NbC in P63/mmc by r²SCAN => cell volume per atom 12 Å3/atom; vs measured: NbC (Fm-3m): volume 11.16 Å³/atom (diffraction)